Calculated properties

PBEsol run on Cu3Au-type CrPt3, biaxial ε∥ = -3%, (110) plane finished: net magnetic moment μ = 0.66 μB/atom [measured: unstrained Cr0.25Pt0.75 (Pm-3m): saturation moment per atom = 0.63 μB (spontaneous magnetization)]
MACE-MPA-0 (machine-learned potential) run on KLaZrTiO6 (space group F-43m, No. 216) finished: mean atomic volume = 13.3 Å³ per atom
HSE06 run on Ti3Ni4 (space group I4/mmm, No. 139) finished: calculated bandgap energy = 0.00 eV
r2SCAN run on PtInSi (space group P4/nmm) finished: mean atomic volume = 18.7 Å³ per atom
r2SCAN run on MgVCo4Ga2 (space group P4/mmm, No. 123) finished: lattice parameter a = 4.070 angstrom, unit-cell parameter c = 5.728 angstrom, ρ = 7.884 g/cm³, mean distance to the closest neighbouring atom = 2.467 angstrom
sX-LDA run on FeO4 (space group I-42m), on the lattice of RuO4 finished: calculated bandgap energy = 1.51 eV
HISS run on ScMn2Al4 (space group I4/mmm), on the lattice of ScMn2Ga4 finished: net magnetic moment μ = 0.99 μB/atom
HSE06 run on IrRhSi2 (space group P21/m, No. 11), biaxial ε∥ = +1%, (010) plane finished: calculated bandgap energy = 0.00 eV
PET-OMAD-S (machine-learned potential) run on SrCaPd2Cd4Si2 (space group C2, No. 5) (remark: without LO-TO splitting) finished: highest-frequency Γ mode without LO–TO splitting = 303 1/cm
PBEsol run on Hf8Ru3Zn (space group P4/mmm, No. 123) finished: DOS near EF (about ±0.4 eV) = 0.844 states/eV per atom, G_Hill = 74.68 GPa, VRH-averaged elastic modulus E = 192.0 GPa, second-order elastic constant C11 = 274.3 GPa, second-order elastic constant C12 = 92.56 GPa, second-order elastic constant C13 = 105.5 GPa
PET-OMat-S (machine-learned potential) run on ScGaAl2O6 (space group P-3m1, No. 164), -1.5% [0001] uniaxial strain finished: strain energy per atom = 1.834 meV/atom, uniaxial stress (tension positive) = -3.868 GPa
LDA run on AgRbSn2O3 (space group R-3m, No. 166) finished: calculated bandgap energy = 0.36 eV
r2SCAN+D3(BJ) run on HfTe2 (space group P63/mmc, No. 194) finished: mean atomic volume = 31.1 Å³ per atom
HSE06 run on TlAsP2S6 (space group P21), on the lattice of TlSbP2S6 finished: mean distance to the closest neighbouring atom = 2.158 angstrom, average nearest-neighbor distance at the 5-coordinate As site = 2.597 angstrom
PET-OMat-S (machine-learned potential) run on PdCuIn2 (space group P-6m2) finished: formation energy per atom = -0.11 eV atom⁻¹
SevenNet-0 (machine-learned potential) run on W2CoAg4Cu (space group P4/mmm, No. 123) finished: G_Hill = 48.27 GPa, VRH-averaged elastic modulus E = 130.0 GPa, second-order elastic constant C11 = 193.1 GPa, second-order elastic constant C12 = 156.9 GPa, second-order elastic constant C13 = 92.40 GPa, second-order elastic constant C33 = 206.1 GPa
PBEsol run on Nb3Ag (space group P4/nmm, No. 129) finished: DOS near EF (about ±0.2 eV) = 0.816 states/eV per atom, G_Hill = 37.77 GPa, VRH-averaged elastic modulus E = 105.5 GPa, second-order elastic constant C11 = 249.9 GPa, second-order elastic constant C12 = 135.4 GPa, second-order elastic constant C13 = 130.8 GPa
PET-OMat-S (machine-learned potential) run on Ca2Pd4AgSb3 (space group P-4m2) finished: bulk modulus K = 80 GPa
DD-r2SCANH run on Nb2O5 (space group C2/m), +4.5% shear strain between [001] and [010] finished: calculated direct band gap = 5.220 eV [measured: unstrained Nb2O5 (orthorhombic, Pbam): band gap = 3.5 eV]
r2SCAN run on Ni2CrTaO6 (space group R3, No. 146) finished: formation energy per atom = -2.15 eV atom⁻¹
HSE06 run on Rb3KCa2Pb2 (space group Pm, No. 6), biaxial ε∥ = +0.5%, (100) plane finished: calculated bandgap energy = 0.00 eV
HSE06 run on RbBaHgBi (space group F-43m, No. 216) finished: calculated direct band gap = 1.389 eV, harmonic mean of the directional hole effective masses = 0.395 m_e
HSE06 run on Sr2As2O2Se3 (space group C2/m) finished: first-shell ⟨d⟩ at the As site = 1.755 angstrom
PBEsol run on UCo6Ge6 (space group P6/mmm), +2.4% uniaxial strain along [11-20] finished: mean atomic volume = 13.3 Å³ per atom